Q: What does HISS give for Fe5Al3 (space group Cmmm) (+1.5% uniaxial strain along [001], other dimensions held) (remark: doubtful: the cells may be in different spin or electronic states, so their differences needn't come from the stated change)?
A: The magnetization M is 1.52 μB per atom.

Task: estimate the HISS result for RuFeCoGa (space group F-43m).
Answer: magnetization M 1.25 μB per atom

Task: estimate the optPBE-vdW result for Mn4OsGa (space group C2/m) (remark: doubtful).
Answer: magnetization M 0.33 μB per atom

Q: What does r2SCAN give for rhombohedral bismuth iron oxide (space group R3c) (+1.8% shear strain between [0001] and [11-20])?
A: The magnetization M is 0.00 μB per atom.
As measured, BiFeO3 (perovskite) has a saturation moment per atom of 0.01 μB (in a saturating field, 5 K, weak ferromagnetism of canted antiferromagnet, epitaxial film, SQUID magnetometry).

Task: estimate the r2SCAN result for D019 Fe3Ge (spins parallel).
Answer: magnetization M 1.96 μB per atom
In experiments on Fe3Ge (P63/mmc), the net moment is 1.64 μB/atom (give or take 0.09, at 5 K, by vibrating-sample magnetometry, on a polycrystal).

Q: What does r2SCAN+SOC give for Hf2CrMoN2 (space group Amm2) (remark: doubtful)?
A: The magnetization M is 0.44 μB per atom.

Task: estimate the PBEsol result for Mn2FePt9 (space group P-3m1).
Answer: magnetization M 1.07 μB per atom

Q: What does r2SCAN give for Sr4CoVO8 (space group Pmmn)?
A: The magnetization M is 0.21 μB per atom.

Q: What does r2SCAN give for CuHgF5 (space group C2/m)?
A: The magnetization M is 0.24 μB per atom.

Q: What does MS1 give for CoFe7 (space group Fm-3m) (on the lattice of CoCu7) (remark: doubtful: the cells may be in different spin or electronic states, so their differences needn't come from the stated change)?
A: The magnetization M is 2.54 μB per atom.

Task: estimate the TASK result for Cs2RbCoO6 (space group Fm-3m).
Answer: magnetization M 0.60 μB per atom

Q: What does PBEsol give for CuWO3F2 (space group P2_1/m)?
A: The magnetization M is 0.14 μB per atom.

Task: estimate the LDA+SOC result for TiFeBC (space group P4/nmm) (remark: not the ground state).
Answer: magnetization M 0.29 μB per atom

Q: What does LDA give for Mo3VS8 (space group P-6m2) (at 1.5 GPa)?
A: The magnetization M is 0.00 μB per atom.

Q: What does rVV10 give for W2VSnS8 (space group Imm2) (-0.75% biaxial strain in the (010) plane)?
A: The magnetization M is 0.10 μB per atom.

Task: estimate the rMGGAC result for Co7Pt (space group Fm-3m).
Answer: magnetization M 1.72 μB per atom

Task: estimate the HSE06 result for CuMnGaS3 (space group P1) (spins parallel).
Answer: magnetization M 0.83 μB per atom

Q: What does MS1 give for iron monosulfide (space group P-6m2) (at 12 GPa) (remark: not the ground state)?
A: The magnetization M is 1.37 μB per atom.

Q: What does r2SCAN+SOC give for VAu3 (space group Pm-3m)?
A: The magnetization M is 0.89 μB per atom.

Task: estimate the LDA (VWN) result for MoCoPt6 (space group P4/mmm) (remark: not the ground state).
Answer: magnetization M 0.00 μB per atom

Task: estimate the rSCAN result for L12 VPd3 (+1% biaxial strain in the (001) plane, other dimensions held) (remark: doubtful: the cells may be in different spin or electronic states, so their differences needn't come from the stated change).
Answer: magnetization M 0.35 μB per atom

Task: estimate the PBEsol+SOC result for FeCuAl (space group P4/nmm) (spins up-up-down-down).
Answer: magnetization M 0.00 μB per atom

Task: estimate the HSE06 result for molybdenum(IV) oxide (space group Pa-3).
Answer: magnetization M 0.67 μB per atom

Task: estimate the r2SCAN result for Co2NiIr2Al5 (space group P1) (Cm order).
Answer: magnetization M 0.18 μB per atom

Q: What does PBEsol give for Mn4GaAlN2 (space group P-6m2) (on the lattice of Ti4GaAlN2)?
A: The magnetization M is 1.08 μB per atom.

Task: estimate the r2SCAN result for CoPtRu6Si8 (space group Pm).
Answer: magnetization M 0.06 μB per atom

Task: estimate the LDA result for DyCu2Pb (space group Fm-3m).
Answer: magnetization M 1.26 μB per atom

Q: What does r2SCAN give for LiMgFeO3 (space group Imm2) (+1.5% uniaxial strain along [001])?
A: The magnetization M is 0.00 μB per atom.

Task: estimate the BEEF-vdW result for Sr2Fe3O5 (space group Immm) (on the lattice of Sr2Cu3O5).
Answer: magnetization M 1.06 μB per atom

Q: What does HSE06 give for BaGd2Te3 (space group C2/m)?
A: The magnetization M is 0.00 μB per atom.

Task: estimate the HSE06 result for Ti2Au3 (space group Cmcm).
Answer: magnetization M 0.40 μB per atom

Q: What does r2SCAN give for SrCaIrGaO6 (space group Cm) (+2% uniaxial strain along [001])?
A: The magnetization M is 0.20 μB per atom.